Computed values

Calculations on a neutral Sr-on-La antisite (next to 1 La, 12 Rh and 3 Sr) in SrLa3Rh8 in R3m (36-atom cell, from the pure elements) with r2SCAN meta-GGA yield a formation energy E_f of 1.3 eV.

With HSE06 hybrid DFT, we obtain for a C5Ta4W(100) slab in C2/m (9.0 Å film) (remark: doubtful: it includes the strain energy of another functional's geometry) a γ_surf of 3.3 J m⁻².

Calculations on a neutral Si monovacancy (VSi) in Ba3Fe3O14Si2Ta in P321 (46-atom cell, from the pure elements) with HSE06 hybrid DFT (remark: not the ground state; doubtful: it includes the strain energy of another functional's geometry) yield a formation energy E_f of 12.5 eV.

Calculations on the (110) surface of ScZr3Cu4 in P4/mmm (4.5 Å film) with r2SCAN+SOC yield a mean density of states in a window of roughly ±0.2 eV centred on EF of 1.066 states/eV per atom.

With r2SCAN+D3(BJ)-ATM, we obtain for the (100) surface of BaScAu in P4/nmm (9.6 Å film) a mean density of states in a window of roughly ±0.2 eV centred on EF of 1.289 states/eV per atom.

With GGA-PBEsol, we obtain for a CoNiPt2(11-20) slab in R-3m (5.3 Å film) a magnetic moment of 0.9 μ_B/atom.

With GGA-PBEsol, we obtain for FeCo2Pt in P4mm a longitudinal wave velocity of the polycrystalline aggregate of 5.411 km/s, a transverse acoustic velocity vT in polycrystalline form of 2.858 km/s and a Debye temperature from elastic constants of 415.9 K.

Calculations on a Mo atom occupying a Hf lattice site (MoHf) in ordered Hf0.5Zr1.5N in Cmmm (1 in 4) with GGA-PBEsol yield a mean density of states in a window of roughly ±0.4 eV centred on EF of 0.478 states/eV per atom.

Calculations on α-Zn3P2 in P42/nmc with r2SCAN meta-GGA yield a ΔHf of -0.3 eV atom⁻¹. In experiments on it, the formation enthalpy is -159 kJ/mol (tetragonal, 298 K).

With GGA-PBEsol, we obtain for an AlHf6N(11-20) slab in R-3 (4.1 Å film) a mean density of states in a window of roughly ±0.2 eV centred on EF of 1.033 states/eV per atom.

Calculations on a EuFe2P2(101) slab in I4/mmm (3.5 Å film) with HSE06 hybrid DFT yield a calculated energy gap of 0.0 eV. As measured, bulk EuFe2P2 (I4/mmm) has a band gap of 0 eV (metallic, no gap).

With r2SCAN meta-GGA, we obtain for Pt5AgZn4 in P4/mmm a mean density of states in a window of roughly ±0.4 eV centred on EF of 0.253 states/eV per atom.

With r2SCAN meta-GGA, we obtain for an AlSi2Zr2(100) slab in Immm (7.7 Å film) a mean NN distance of 2.591 Å, a film thickness (nucleus to nucleus) of 6.201 Å and a shortest nearest-neighbor distance of 2.394 Å.

With HSE06 hybrid DFT, we obtain for the (11-20) surface of RbAu3Si in R3m (17.0 Å film) (remark: doubtful) a workfunction of 3.1 eV.

Calculations on a Fe atom occupying a Co lattice site (FeCo) in L21 Co2MnSn (1 in 16) with r2SCAN meta-GGA (remark: doubtful: the average over energy may be far from the value at the Fermi level itself, and can even change the other way) yield a spin polarisation near the Fermi level of -6.93 %.

Calculations on a Hg2SeTe2Zn(010) slab in Cm (8.8 Å film) with MS1 yield an ionization potential (IP) of 5.2 eV.

Calculations on Ga2Pt3ZnZr3 in Amm2 with PET-MAD-S 1.6 (machine-learned potential) (remark: doubtful: the cell and its end members may not have kept one structure) yield an E_mix (ref. ZrPtGa and ZrPtZn, both P-62m) of -3.454 meV/atom.

Calculations on AlAuTi in I4mm with MACE-MPA-0 (machine-learned potential) yield a ΔHf of -0.4 eV atom⁻¹.

Calculations on a neutral P monovacancy (VP) in NOP in I2_12_12_1 (48-atom cell) with DD-RSH-CAM (remark: doubtful) yield a calculated widest gap in the density of states around EF of 2.931 eV.

Calculations on a LuO4Y(010) slab in Cm (9.1 Å film) with TM yield an ionization potential (IP) of 4.0 eV.

Calculations on TbScGe in I4/mmm with HSE06 hybrid DFT yield a magnetic moment of 2.3 μ_B/atom.

With DFT-LDA, we obtain for a neutral Se monovacancy (VSe) (next to 3 Mg and 3 Pb) in MgPbSe2 in P-1 (32-atom cell, from the pure elements) (remark: doubtful: it includes the strain energy of another functional's geometry) a formation energy E_f of 2.7 eV.

With GGA-PBEsol, we obtain for the (100) surface of NpAs2 in P4/nmm (5.9 Å film) a magnetic moment of 1.0 μ_B/atom.

With PET-MAD-S 1.6 (machine-learned potential), we obtain for BaBr2MgS2Sr in Cmcm a transverse acoustic velocity vT in polycrystalline form of 2.135 km/s and a Debye temperature from elastic constants of 233.2 K.